First-principles data

## cubic cadmium(II) oxide (Fm$\bar{3}$m), substitutional Cr impurity at the Cd site, 12.5% Cr
GGA-PBEsol results
remark: doubtful: the moment doesn't fit the electron count, so bands are partly filled on this k-mesh
total spin magnetic moment of the cell: 3.568 Bohr magnetons
maximum local spin moment: 2.870 Bohr magnetons

## sinoite (disilicon dinitride oxide)
GGA-PBE results
cell volume per atom: 12 A^3/atom
measured: volume 11.82 Å³/atom (diffraction)

## ZnSiP2 (R3m), (11-20) surface, 7.6 Å film
GGA-PBEsol results
avg. NN distance r$_{NN}$: 2.226 Å
film thickness t from the outermost nuclear positions: 6.669 Å
smallest interatomic separation: 2.144 Å

## MnCoAl2, (110) film, about 8 Å thick, with In for the outermost Al
r²SCAN results
DOS within ~0.2 eV of E$_F$: 0.596 states/eV per atom
spin polarization ratio near the Fermi energy: -28.63 %
maximum local spin moment: 3.191 Bohr magnetons

## BaTiO3 (Pm-3m), Sn substituting for Ti, 1 in 8
GGA-PBE results
theoretical largest gap near E$_F$: 1.972 eV
theoretical HOMO-LUMO gap: 1.972 eV
measured: undoped BaTiO3 (Pm-3m): band gap 3.41 eV (thermal gap from high-temperature equilibrium conductivity (above 600 C), conductivity minimum vs PO2)

## tetragonal ordered PbSe$_{0.5}$S$_{0.5}$ (P4/mmm)
PET-OMAD-S (machine-learned potential) results
isotropic shear modulus μ (Hill approximation): 23.61 GPa
isotropic Young's modulus in the Voigt–Reuss–Hill (VRH) scheme: 61.22 GPa
E$_{mix}$ (ref. PbSe and PbS, both Fm$\bar{3}$m): 11.08 meV per atom
Poisson's ratio from the Hill-averaged bulk and shear moduli: 0.296
longitudinal wave speed c$_L$ in a polycrystal: 3.183 km/s
transverse sound velocity v$_t$ of the polycrystalline aggregate: 1.713 km/s

## bcc Fe (Im-3m)
MS2 results
DOS within ~0.4 eV of E$_F$: 0.815 states/eV per atom
spin polarization ratio near the Fermi energy: 38.57 %
maximum local spin moment: 2.116 Bohr magnetons
measured: ordered moment 2.22 μB (bcc, for Fe, polarised neutron diffraction)

## monoclinic Bi$_3$SbS$_3$Te$_3$ (Pm)
HSE06@PBE results
theoretical direct gap E$_g$,dir: 0.473 eV

## tetragonal ordered MgS$_{0.8}$Se$_{0.2}$ (I$\bar{4}$m2), substitutional P impurity at the S site (site 2 of 2), 12.5% P
PBE0 results
remark: doubtful
total spin magnetic moment of the cell: 1 Bohr magnetons

## orthorhombic Cu$_3$Co$_2$ (Immm)
MEAM (force field) results
remark: without LO-TO splitting
maximum zone-center phonon frequency (no LO-TO splitting): 251 cm⁻¹

## rhombohedral GaInS$_3$(11$\bar{2}$0) surface (R3c), 12.9 Å film
GGA-PBE results
avg. NN distance r$_{NN}$: 2.328 Å
film thickness t from the outermost nuclear positions: 13.15 Å
smallest interatomic separation: 2.225 Å

## tetragonal protactinium dicarbide(001) surface (I4/mmm), 15.2 Å film
GGA-PBEsol results
theoretical band gap: 0.0 eV

## cubic ZnIrHfCa (F$\bar{4}$3m)
GGA-PBEsol results
formation energy: -0.3 eV/atom

## orthorhombic Al$_2$LiNaSe$_4$ (C222$_1$), neutral F interstitial, 32-atom cell
GGA-PBEsol results
total spin magnetic moment of the cell: 0.989 Bohr magnetons
maximum local spin moment: 0.186 Bohr magnetons

## trigonal ordered Cd$_{0.5}$Zn$_{0.5}$O (P3m1), under -2.4% of biaxial strain in the (0001) plane (on the ordered crystal's own axes)
GGA-PBEsol results
lattice constant a: 3.292 Å
lattice constant c: 5.758 Å

## hcp zinc(11$\bar{2}$0) surface, 9.2 Å film
PBE+D4 results
remark: doubtful: it includes the strain energy of another functional's geometry
surface energy: 1.4 J/m2
measured: Zn (P63/mmc): mean surface energy 0.83 J/m² (solid at melting point)

## rhombohedral ordered In$_{0.5}$Al$_{0.5}$N (R3m)
r²SCAN+D3(BJ) results
theoretical largest gap near E$_F$: 1.248 eV
theoretical HOMO-LUMO gap: 1.248 eV
measured: In0.5Al0.5N (alloy, wurtzite, P63mc): optical gap 2.56 eV (film, sputtered on sapphire, degenerate n-type 10^20-10^21 cm-3, Burstein-Moss shifted)

## platinum(001) surface, 7.9 Å film
PBE+rVV10L results
surface energy: 2.2 J/m2
measured: Pt (Fm-3m): mean surface energy 2.28 J/m² (solid at melting point)

## Cd2SeTe (P3m1), (11-20) surface, 6.8 Å film
HSE06@PBE results
ionization potential: 6.1 eV

## ZrHf$_2$S$_4$Te$_2$, 2D form
r²SCAN results
electron affinity (EA): 5.0 eV

## monoclinic InAgI$_4$ (P2/m)
PBE+D3(BJ) results
cell volume per atom: 35 A^3/atom

## tetragonal Cu$_2$Pt(001) surface (I4/mmm), 14.7 Å film
GGA-PBEsol results
avg. NN distance r$_{NN}$: 2.529 Å
film thickness t from the outermost nuclear positions: 13.32 Å
smallest interatomic separation: 2.470 Å

## tetragonal Al$_2$CuIr (P4/mmm)
GGA-PBEsol results
C13: 152.5 GPa
C33: 219.4 GPa
C44: 118.8 GPa

## rhombohedral FeRuBi$_2$O$_6$ (R3), substitutional Cd impurity at the Ru site, 1 in 4
GGA-PBE results
remark: not the ground state; doubtful
DOS within ~0.4 eV of E$_F$: 0.468 states/eV per atom
spin polarization ratio near the Fermi energy: 4.25 %
total spin magnetic moment of the cell: 14.72 Bohr magnetons
maximum local spin moment: 3.426 Bohr magnetons

## InGaAl2O6 (R3)
MACE-MPA-0 (machine-learned potential) results
isotropic shear modulus μ (Hill approximation): 94.74 GPa
isotropic Young's modulus in the Voigt–Reuss–Hill (VRH) scheme: 244.7 GPa
highest phonon frequency at q = 0 for the cell used in the calculation: 665.8 cm⁻¹
E$_{mix}$ (ref. InAlO$_3$ and GaAlO$_3$, both R32): 4.377 meV per atom
Poisson's ratio from the Hill-averaged bulk and shear moduli: 0.291
longitudinal wave speed c$_L$ in a polycrystal: 7.628 km/s

## FeB-type titanium monosilicide
GGA-PBEsol results
formation energy: -0.9 eV/atom
measured: formation enthalpy -39.2 kcal/mol (orthorhombic)

## PtSn2, (111) film, about 11 Å thick, with Ag for the outermost Sn
GGA-PBEsol results
DOS within ~0.2 eV of E$_F$: 0.385 states/eV per atom

## alpha-germanium monoselenide, 2D form, 1 layer
rev-vdW-DF2 results
electron affinity (EA): 3.5 eV
measured: GeSe (Pnma): electron affinity 4.27 eV (ionisation energy less the band gap)

## Bi2Sb2Se3Te3, sheet
HSEsol results
remark: doubtful
electron affinity (EA): 4.8 eV

## LaSnPb2 (P4/mmm)
GGA-PBEsol results
remark: doubtful: it includes the strain energy of another functional's geometry
E$_{mix}$ (ref. LaPb$_3$ and LaSn$_3$, both Pm$\bar{3}$m): 7.336 meV per atom

## Mg2Cd2ZnHg3Te8 (Cm)
PET-MAD-S 1.6 (machine-learned potential) results
isotropic shear modulus μ (Hill approximation): 13.58 GPa
isotropic Young's modulus in the Voigt–Reuss–Hill (VRH) scheme: 36.53 GPa
highest phonon frequency at q = 0 for the cell used in the calculation: 260.4 cm⁻¹
E$_{mix}$ (ref. MgCdHg$_2$Te$_4$ and MgCdZn$_2$Te$_4$, both Pmm2): 1.272 meV per atom
Poisson's ratio from the Hill-averaged bulk and shear moduli: 0.345
longitudinal wave speed c$_L$ in a polycrystal: 3.094 km/s

## Si3Ge2Sn (P3m1)
optB86b-vdW results
theoretical HOMO-LUMO gap: 0.183 eV